First-principles data

1. Bi1 I1 O2 Sr1 [Cmcm], -1.5% uniaxial strain along [100]: DFT-r2SCAN direction-averaged hole mass m_h (harmonic mean) 1.544 m₀
2. Al1 As1 Ga2 Sb2 [Imm2]: PET-OMat-S (machine-learned potential) (remark: without LO-TO splitting) highest Γ-point phonon frequency 312 cm-1
3. Si1 Sn7 [P3m1], +0.75% biaxial strain in the (0001) plane: DFT-PBEsol volume 33.2 A^3/atom
4. Mn1 Ni6 O8 [R-3m], -0.5% biaxial strain in the (0001) plane: DFT-PBE a-axis lattice constant 5.894 Å, cell parameter along the c axis 14.42 Å, ρ_calc 6.146 g/cm³, average distance from each atom to its closest neighbor 2.006 Å, shortest Ni nearest-neighbour distance 2.082 Å, longest Ni bond length in the first coordination shell 2.094 Å
5. C4 Ge2 Si3 Sn3 [P3m1]: rSCAN (remark: doubtful: it includes the strain energy of another functional's geometry) E_f 0.46 eV atom⁻¹
6. Ag1 Mo1 [Cmmm]: MACE-MPA-0 (machine-learned potential) B_0 183 GPa
7. Ge1 Ni2 Si1 [P2_1], +2.4% biaxial strain in the (001) plane: MACE-MPA-0 (machine-learned potential) energy difference ΔE with respect to the unstrained lattice 7.191 meV/atom, direction-averaged in-plane stress σ_ip (positive for tension) 3.858 GPa
8. CoPd2Pt [P2/m], on the lattice of CoPd2Ni: optB88-vdW magnetic moment per atom 0.66 μB/atom
9. Mo1 O6 W1 [Cmm2], at 9 GPa: DFT-PBE (remark: doubtful) direction-averaged hole mass m_h (harmonic mean) 1.772 m₀
10. B3 Ga2 N6 Sc1 [P3m1]: DFT-HSE06 calculated minimum vertical band gap 3.683 eV
11. Mg1 Pb1 Se1 Te1 [P3m1]: PBE0@PBE calculated VBM–CBM gap 1.94 eV
12. Al2 Co1 Mn1 [P4/mmm]: DFT-PBEsol a-axis lattice constant 4.075 Å, cell parameter along the c axis 2.835 Å, ρ_calc 5.921 g/cm³, average distance from each atom to its closest neighbor 2.482 Å, shortest Al nearest-neighbour distance 2.482 Å, longest Al bond length in the first coordination shell 2.482 Å
13. Al3 Ca1 Eu2 Ge3 [P6_3/mmc]: PBE+U a-axis lattice constant 4.290 Å, cell parameter along the c axis 27.23 Å
14. Bi3 In2 Sb1 [P-6m2]: DFT-r2SCAN (remark: doubtful: the k-mesh, or the interpolation on it, may be too coarse) near-Fermi-level density of states (DOS, window half-width ≈ 0.2 eV) 0.561 states/eV per atom
15. N4 Ta1 Ti1 W2 [P3m1], at 6 GPa: DFT-PBE a-axis lattice constant 3.042 Å, cell parameter along the c axis 12.01 Å, ρ_calc 11.26 g/cm³, average distance from each atom to its closest neighbor 1.949 Å, shortest Ta nearest-neighbour distance 1.982 Å, longest Ta bond length in the first coordination shell 2.099 Å
16. PdTe2 (palladium ditelluride) [Pa-3]: optB88-vdW volume 26.0 A^3/atom; vs measured: PdTe2 (P-3m1): volume 23.90 Å³/atom (113 K, diffraction)